{"compound": "Hf4V2Ge5", "space_group": "Ibam", "method": "r2SCAN", "cell volume per atom [Å3/atom]": 16.8}
{"compound": "C2H4N4", "space_group": "P21/c", "system": "at 1 GPa", "method": "rVV10", "cell volume per atom [Å3/atom]": 9.8, "experiment": "C2H4N4 (P21/c) at ambient pressure: volume = 10.71 Å³/atom (200 K, diffraction)"}
{"compound": "RuO4", "space_group": "C2/c", "system": "-1% biaxial strain in the (001) plane", "method": "r²SCAN+D3(BJ)", "cell volume per atom [Å3/atom]": 14.3}
{"compound": "Mn1 Pd9 Ta2", "space_group": "I4/mmm", "system": "-2.4% [100] uniaxial strain", "method": "MACE-MPA-0 (machine-learned potential)", "remark": "not the ground state", "cell volume per atom [Å3/atom]": 15.4}
{"compound": "La2 O2 Sn1", "space_group": "I4/mmm", "method": "AM05", "cell volume per atom [Å3/atom]": 23.2}
{"compound": "Si2H2Cl4", "space_group": "P21/c", "method": "rVV10", "cell volume per atom [Å3/atom]": 22.3}
{"compound": "C32H34N2O2S2", "space_group": "P-1", "system": "at 4.5 GPa", "method": "r²SCAN+rVV10", "cell volume per atom [Å3/atom]": 7.4, "experiment": "C32H34N2O2S2 (P-1) at ambient pressure: volume = 9.44 Å³/atom (173 K, diffraction)"}
{"compound": "O7 Ta1 Y3", "space_group": "Cmcm", "system": "-1% (010) biaxial strain", "method": "PBEsol", "cell volume per atom [Å3/atom]": 12.8, "experiment": "unstrained O7 Ta1 Y3 (C2221): volume = 13.17 Å³/atom (diffraction)"}
{"compound": "BaSiO3", "space_group": "R-3m", "method": "SevenNet-0 (machine-learned potential)", "cell volume per atom [Å3/atom]": 12.3}
{"compound": "C3 Ge4 Si6 Ta1", "space_group": "R3m", "method": "GFN1-xTB (tight binding)", "cell volume per atom [Å3/atom]": 17.3}
{"compound": "tetragonal BaTiO3", "space_group": "P4mm", "system": "-1.2% [110] uniaxial strain", "method": "rigid-ion Morse (force field)", "cell volume per atom [Å3/atom]": 12.8, "experiment": "unstrained BaTiO3 (P4mm): volume = 12.81 Å³/atom (298 K, diffraction)"}
{"compound": "Fe3 Mn1 Ni1 Pd3", "space_group": "Pmm2", "system": "+1.6% (001) biaxial strain", "method": "SevenNet-l3i5 (machine-learned potential)", "cell volume per atom [Å3/atom]": 13.4}
{"compound": "Au1 Ta4", "space_group": "Fmmm", "system": "+0.8% (001) biaxial strain", "method": "PBEsol", "cell volume per atom [Å3/atom]": 17.6}
{"compound": "Ba1 F6 Os1", "space_group": "R-3m", "method": "HSE06", "cell volume per atom [Å3/atom]": 15.1}
{"compound": "Al1 Ir1 Lu1", "space_group": "P-62m", "method": "HSE06", "cell volume per atom [Å3/atom]": 18.4}
{"compound": "O8 Pb1 S2 Zn1", "space_group": "P-3", "method": "MACE-MPA-0 (machine-learned potential)", "cell volume per atom [Å3/atom]": 13.4}
{"compound": "SiO2", "space_group": "Fd-3m", "method": "PBEsol", "cell volume per atom [Å3/atom]": 17.1, "experiment": "volume = 15.04 Å³/atom (diffraction)"}
{"compound": "Hf1 N2 W1", "space_group": "P-6", "system": "+1.6% (10-10) biaxial strain", "method": "MACE-MPA-0 (machine-learned potential)", "cell volume per atom [Å3/atom]": 11.6}
{"compound": "SnIBr2", "space_group": "C2/m", "method": "MACE-MPA-0+D3(BJ) (machine-learned potential)", "cell volume per atom [Å3/atom]": 42.8}
{"compound": "Li1 S1", "space_group": "P63/mmc", "system": "+4.5% (0001) biaxial strain", "method": "r2SCAN", "cell volume per atom [Å3/atom]": 17.7}
{"compound": "La3RhTe2", "space_group": "I4/mmm", "method": "r2SCAN", "cell volume per atom [Å3/atom]": 32.4}
{"compound": "Ba2CoOsO6", "space_group": "Fm-3m", "method": "MACE-MPA-0 (machine-learned potential)", "remark": "not the ground state", "cell volume per atom [Å3/atom]": 13.9}
{"compound": "tetragonal La2CoO4", "space_group": "I4/mmm", "method": "PET-OMat-S (machine-learned potential)", "cell volume per atom [Å3/atom]": 13.7, "experiment": "La2CoO4 (Cmce): volume = 13.50 Å³/atom (diffraction)"}
{"compound": "As1 Pt5 Sc1", "space_group": "P4/mmm", "method": "PBEsol", "cell volume per atom [Å3/atom]": 15.9}